First-principles data

With r2SCAN+D3(BJ)-ATM, we obtain for the (10$\bar{1}$0) surface of Ba1 Na1 P1 (space group P$\bar{6}$2m) (13.6 Å film) a surface energy σ of 0.7 J/m^2.

Calculations on a 2D form of Mo1 Se2 Te2 W1 (space group Pm) (2 layers) with GGA-PBEsol (remark: doubtful) yield an ionization potential (IP) of 5.0 eV.

Calculations on Au replacing Cd (AuCd) (site 3 of 6) in Cd6 S3 Se1 Te2 (space group P3m1) (1 in 18) with GGA-PBEsol yield a lattice parameter a of 4.269 Å, a length of lattice vector c of 21.29 Å and a change in average atomic volume of -1.122 %.

Calculations on the (100) surface of Ir1 Si2 Ta1 (space group Pmn2$_1$) (4.1 Å film) with GGA-PBEsol yield an electron affinity χ of 4.7 eV.

With PBEsol+D3(BJ), we obtain for the (11-20) surface of AuAg (space group P-6m2) (4.4 Å film) (remark: doubtful: it includes the strain energy of another functional's geometry) a surface energy σ of 1.8 J/m^2.

With LAK, we obtain for the (110) surface of chalcopyrite BeSiAs2 (space group I-42d) (15.1 Å film) (remark: doubtful: it includes the strain energy of another functional's geometry) a surface energy σ of 1.0 J/m^2.

With HSE03, we obtain for Ti replacing Sb (TiSb) (6-fold site) in a sheet of Bi2 S3 Sb2 Te3 (1 in 4) (remark: doubtful) a calculated max. energy gap near E$_F$ of 1.034 eV and a total spin moment per cell of 1 μ_B.

Calculations on P replacing Ge (PGe) in Ge1 Si1 (space group P$\bar{6}$m2) (12.5% P) with r²SCAN yield a lattice parameter a of 3.893 Å, a length of lattice vector c of 6.382 Å, a mean dopant–neighbour distance over the 4 closest atoms of 2.377 Å and a change in average atomic volume of -1.464 %.

Calculations on Cd replacing In (CdIn) (next to 1 Al and 3 Te) in Al1 In1 Se1 Te1 (space group P3m1) (1 in 8) with rev-vdW-DF2 yield a lattice parameter a of 4.010 Å, a length of lattice vector c of 17.40 Å, a mean dopant–neighbour distance over the 4 closest atoms of 2.797 Å and a change in average atomic volume of -1.223 %.

With mBJ, we obtain for Cd3 Se2 Te1 (space group P3m1) a calculated max. energy gap near E$_F$ of 1.358 eV and a calculated energy gap between occupied and unoccupied states of 1.358 eV.

Calculations on Te replacing Br (TeBr) in strontium hydride bromide (SrHBr) (space group P4/nmm) (1 in 16) with HSE06+D3(BJ) yield a calculated max. energy gap near E$_F$ of 2.833 eV, a calculated energy gap between occupied and unoccupied states of 1.313 eV, a total spin moment per cell of 1 μ_B and a highest spin moment of any atom of 0.405 μ_B.

Calculations on orthorhombic distrontium germanide with GGA-PBE yield a lattice parameter a of 8.191 Å, a b lattice parameter of 5.196 Å, a length of lattice vector c of 9.666 Å, a ρ$_{calc}$ of 4.002 g cm⁻³, a mean distance to the closest neighbouring atom of 3.230 Å and a shortest interatomic contact of 3.204 Å. In experiments on it, a = 8.13, b = 5.2, c = 9.58 Å (diffraction, on the paper's own axes).